Simulation summary

GeSe2 in P-3m1 (on the lattice of TiSe2) was studied in PBE+D3(BJ), where its ρλ along the c-axis equals 45.86 10⁻¹⁶ Ω m².

Within LAK, tetragonal SmRhIn5 in P4/mmm is found to have a density of states within about 0.2 eV of the Fermi energy of 0.768 states/eV per atom, a spin polarization near EF of 61.81 % and a max. atomic spin moment ms of 5.284 Bohr magnetons.

orthorhombic TiNb2TaSi4 in Pmm2 ([100] axis strained uniaxially by +2%) was studied in GGA-PBEsol, where its length of lattice vector a equals 3.418 Å, its unit-cell parameter b equals 7.682 Å, its lattice parameter c equals 4.655 Å, its volumetric mass density equals 7.160 g/cc, its mean nearest-neighbour distance equals 2.588 Å and its shortest Si nearest-neighbour distance equals 2.560 Å.

CaMgZn4As4 in P2/m (-3.6% biaxial strain in the (001) plane) was studied in LDA+U, where its strain energy Es equals 24.14 meV atom⁻¹ and its mean in-plane normal stress in the tension-positive convention equals -5.832 GPa.

monoclinic CsYAg8 in C2/m was studied in PET-OMat-S (machine-learned potential), where its atomic volume equals 27.3 Å³/atom.

orthorhombic Sn2SiGeO8 in Immm was studied in GGA-PBE (remark: doubtful), where its orientationally averaged electronic relative permittivity εr,∞ equals 4.467 and its long-wavelength refractive index n∞ averaged over polarisation directions equals 2.113.

Within GGA-PBEsol, an isolated sheet of In2GaSe4 (isotropic in-plane strain of +3%) is found to have a density of states within about 0.2 eV of the Fermi energy of 0.413 states/eV per atom, a strain energy Es of 10.63 meV atom⁻¹ and an average in-plane stress σ2D (+ tensile, − compressive) of 2.727 N/m.

Within GGA-PBEsol, orthorhombic Ba3Ru2SnO9 in Cmmm is found to have a density of states within about 0.4 eV of the Fermi energy of 0.386 states/eV per atom, a spin polarization near EF of -9.40 % and a max. atomic spin moment ms of 1.355 Bohr magnetons.

monoclinic barium titanate in Pm was studied in rigid-ion Morse (force field) (remark: doubtful), where its atomic volume equals 12.8 Å³/atom. Experimentally, BaTiO3 (R3m) has a volume of 12.84 Å³/atom (diffraction).

monoclinic Ti4W3IrSi8 in Pm ([010] axis strained uniaxially by +3%) was studied in r²SCAN, where its density of states within about 0.4 eV of the Fermi energy equals 0.553 states/eV per atom, its strain energy Es equals 4.481 meV atom⁻¹ and its σ (uniaxial, tension positive) equals 3.883 GPa.

orthorhombic YSc2N3 in Immm ([100] axis strained uniaxially by +0.5%) was studied in r²SCAN, where its atomic volume equals 12.6 Å³/atom.

rhombohedral germanium dioxide in R32 was studied in LDA, where its incompressibility equals 48 GPa. Experimentally, GeO2 (rutile, P42/mnm) has a bulk modulus of 258 GPa (K' assumed 7).

monoclinic LuGaAl2O6 in Cm was studied in r²SCAN (remark: doubtful: it includes the strain energy of another functional's geometry), where its ΔEf equals -2.92 eV per atom.

Within WC, rhombohedral Al4Zr2C5 in R-3m is found to have a theoretical band-gap energy of 0.00 eV.

Within GGA-PBEsol, GaBP2 in R3m is found to have a lowest optical-branch frequency at the BZ center (negative for an imaginary mode) of 123.2 cm^-1.

Within optB88-vdW, monoclinic TaSi5C2Ge4 in Pm (remark: doubtful) is found to have a density of states within about 0.4 eV of the Fermi energy of 0.265 states/eV per atom.

Within GGA-PBEsol, a sheet of NdLaSe6 (remark: doubtful) is found to have a density of states within about 0.2 eV of the Fermi energy of 0.571 states/eV per atom and a spin polarization near EF of 68.63 %.

Within WC, trigonal VW3CN3 in P3m1 is found to have a density of states within about 0.2 eV of the Fermi energy of 0.432 states/eV per atom.

A sheet of ZnIn2S4 (+2.4% biaxial strain in its plane) was studied in r²SCAN, where its lowest optical-branch frequency at the BZ center (negative for an imaginary mode) equals 22.57 cm^-1.

B1 sodium bromide (under biaxial strain of -2.4% in the (001) plane) was studied in GGA-PBEsol, where its me* equals 0.30 m_e.

cuprite cuprous oxide was studied in LDA+U, where its elastic modulus C11 equals 130.6 GPa, its elastic modulus C12 equals 124.7 GPa and its elastic modulus C44 equals -1.72 GPa. Experiment gives it a C11 of 116.5 GPa (pulse-echo), a C12 of 108.6 GPa (cuprite, 293 K) and a C44 of 13.6 GPa (cuprite, 293 K).

Hf3Ge in Pm-3n was studied in GGA-PBE, where its theoretical band-gap energy equals 0.00 eV. In experiments on Hf3Ge (P42/n), the band gap is 0 eV (metallic, no gap).

cubic NiCu in Pm-3m was studied in r²SCAN (remark: doubtful), where its density of states within about 0.2 eV of the Fermi energy equals 1.132 states/eV per atom and its spin polarization near EF equals -72.23 %.

cubic SrHfO3 in Pm-3m was studied in PET-OMat-S (machine-learned potential), where its atomic volume equals 14.2 Å³/atom.